Simulation summary

## GeSi2N4 in Pm, -2% biaxial strain in the (100) plane
PBEsol results
volume: 10.8 Å³/atom

## BaNi2GeAs in C2/m, C2/m order with 56% unlike pairs
PET-OMat-S (machine-learned potential) results
energy relative to the C2/m order with 44% unlike pairs: -3.730 meV/atom

## Ga3Te4 in Fd-3m
PBE+D3 results
density of states within about 0.4 eV of the Fermi level: 0.321 states/eV per atom

## Cs2NaYCl6 (cesium sodium yttrium chloride) in Fm-3m
PBEsol results
mean electronic relative permittivity: 2.850
long-wavelength refractive index (mean over directions): 1.688
birefringence (extraordinary less ordinary index): 0.000

## Hf3Zr2N5 in R-3m, +1% uniaxial strain along [1-100]
PBEsol results
volume: 11.6 Å³/atom

## HfTiS3Se in P3m1
PBE+D3(BJ) results
remark: doubtful
density of states within about 0.2 eV of the Fermi level: 0.090 states/eV per atom

## LaTiNO2 in Imma
PBEsol results
volume: 12.0 Å³/atom

## Sn3CGe2 in P3m1
LDA results
volume: 23.4 Å³/atom

## W2ReO9 in P-3m1
MACE-MPA-0 (machine-learned potential) results
shear modulus (Hill average): 111.0 GPa
Young's modulus (Hill average): 282.0 GPa
elastic constant C11: 345.5 GPa
elastic constant C12: 103.1 GPa
elastic constant C13: 163.7 GPa
elastic constant C33: 287.4 GPa

## 2H-silicon carbide, (10-10) in-plane biaxial strain of +2.4%, no out-of-plane cell relaxation
PET-MAD-S 1.6 (machine-learned potential) results
lowest optical phonon at the zone centre (negative if imaginary): 262.0 cm⁻¹

## YTaO4 in P-4m2
PBE0 results
theoretical smallest direct gap: 5.011 eV
lab value: YTaO4 (C2/c): band gap = 5.0 eV (transmittance)

## ordered Sn0.75Si0.25S2 in Immm
PBE results
density: 3.881 g/cm³
mean distance to the nearest neighbour: 2.418 Å
lattice constant a: 7.336 Å
lattice constant b: 8.642 Å
lattice constant c: 8.646 Å

## Co6MoNb in P-6m2, [0001] axis strained uniaxially by -2.25%
PBE results
mean transverse strain: 0.556 %

## MoWNbS6 in Cm, (100) biaxial strain, ε = +1%
optB88-vdW results
volume: 19.0 Å³/atom

## AuCsSe in Cmcm, [100] axis strained uniaxially by +1.2%
PBE results
volume: 39.9 Å³/atom
lab value: unstrained AuCsSe (Cmcm): volume = 35.34 Å³/atom (diffraction)

## Sn3Pb2BaO9 in P4/mmm
PBE results
remark: doubtful
hole mass (harmonic mean over directions): 1.341 m_e

## In3P2As in Imm2
PBEsol results
remark: without LO-TO splitting
highest zone-center phonon: 322 cm-1

## ZnGa6SiN8 in P-42m, +3.6% shear strain between [110] and [001]
AM05 results
theoretical band gap: 1.76 eV

## Sn2GeSi in P-4m2, -1% uniaxial strain along [110]
GFN1-xTB (tight binding) results
volume: 27.9 Å³/atom

## Hf2NbTi5Si8 in Pmm2
r²SCAN+SOC results
remark: doubtful: it includes the strain energy of another functional's geometry
formation energy: -0.48 eV/atom

## fcc iron in Fm-3m
PBE results
remark: not the ground state
volume: 10.7 Å³/atom
lab value: volume = 11.58 Å³/atom (diffraction)

## NbWMo2S8 in Cm
PBE+D3(BJ) results
remark: doubtful: the average over energy may be far from the value at the Fermi level itself, and can even change the other way
density of states within about 0.4 eV of the Fermi level: 0.239 states/eV per atom

## AlMgNaO3 in C2/c
MACE-MPA-0 (machine-learned potential) results
volume: 12.0 Å³/atom

## GaMo4Te8 in F-43m
PET-OMat-S (machine-learned potential) results
bulk modulus: 61 GPa

## InBPSb in R3m
r²SCAN results
lowest optical phonon at the zone centre (negative if imaginary): 68.32 cm⁻¹

## MoMgLa2O6 in R-3
PBE results
volume: 12.8 Å³/atom

## AlIn2Sb3 in P3m1, at the lattice parameters of Ga2AlSb3
PBE results
mean distance to the nearest neighbour: 2.672 Å
mean distance from the In site to its 4 nearest neighbours: 2.726 Å

## HfSiO4 (hafnium orthosilicate) in P-421m, pressure: 2.5 GPa
PBEsol results
volume: 10.0 Å³/atom
lab value: HfSiO4 (I41/amd) at ambient pressure: volume = 10.73 Å³/atom (diffraction)

## InGa2NAs2 in P3m1
PBE results
density: 5.414 g/cm³
mean distance to the nearest neighbour: 2.322 Å
lattice constant a: 3.892 Å
lattice constant c: 9.775 Å
mean distance from the N site to its 4 nearest neighbours: 2.265 Å

## orthorhombic platinum monogermanide, (001) biaxial strain, ε = -3.6%
PBEsol results
volume: 15.7 Å³/atom
lab value: unstrained PtGe (Pnma): volume = 16.14 Å³/atom (diffraction)

## Ga3In2P2As3 in Imm2, -4.5% strain along [001], no Poisson relaxation
PBEsol results
hole mass (harmonic mean over directions): 0.114 m_e
energy relative to the unstrained cell: 16.50 meV/atom
uniaxial stress, positive in tension: -4.914 GPa

## AuBr in P42/ncm, -1.5% uniaxial strain along [100]
PBE+D3(BJ) results
remark: doubtful
hole mass (harmonic mean over directions): 0.707 m_e